DFT results

We ran PET-MAD-S 1.6 (machine-learned potential) on Sr$_2$PtZn in Amm2 and found that its volume is 28 Å³ per atom.
When a carbon atom occupying a zinc lattice site (C$_{Zn}$) in zinc-blende ZnTe (1 in 16) is calculated with HSE06, the calculated widest gap near the Fermi level is 1.862 eV and the calculated gap between filled and empty levels is 1.862 eV. Measurements on undoped ZnTe (zinc blende, F-43m) find a band gap of 2.25 eV.
When Mo substituting for Hf in HfPdSn in P63mc (1 in 12) is calculated with rMS-RPBEl, the density of states within about 0.4 eV of the Fermi level is 0.317 states/eV per atom.
When a sheet of ZrS2 is calculated with HISS, the calculated widest gap near the Fermi level is 2.502 eV and the calculated gap between filled and empty levels is 2.502 eV.
When a Fe$_6$CoPt$_2$Ni(110) slab in P4mm (7.7 Å film) is calculated with PBEsol, the work function is 5.0 eV.
When a lanthanum atom occupying a strontium lattice site (La$_{Sr}$) in Sr$_2$PdCu$_3$Sn$_4$ in C222 (1 in 6) is calculated with EV93, the density of states within about 0.4 eV of the Fermi level is 0.452 states/eV per atom.
When a neutral carbon vacancy (V$_{C}$) in Sc$_3$C in R-3m (36-atom cell, Sc-rich) is calculated with SevenNet-0 (machine-learned potential), the formation energy is -0.3 eV.
When a copper atom occupying a nickel lattice site (Cu$_{Ni}$) in Mg$_2$NiO$_4$ in Imma (1 in 4) is calculated with DD-r2SCANH, the calculated widest gap near the Fermi level is 1.456 eV, the calculated gap between filled and empty levels is 1.456 eV, the net spin moment of the cell is 1 μB and the largest spin moment on one atom is 0.568 μB.
We ran HSE03 on marcasite FeS$_2$ and found that its volume is 14 Å³ per atom. In experiments on FeS2 (Pnnm), the volume is 13.61 Å³/atom (diffraction).
When a LaPt$_3$Sb(100) slab in I4mm (8.3 Å film) is calculated with r2SCAN+D3(BJ), the work function is 3.9 eV.
When PtCoGa in P-1 is calculated with r2SCAN, the net magnetic moment is 0.6 μB per atom.
When a neutral copper interstitial (Cu$_{i}$) in SrCu$_2$Al$_3$ in Cmcm (24-atom cell, from the pure elements) is calculated with PET-OMat-S (machine-learned potential), the formation energy is 1.4 eV.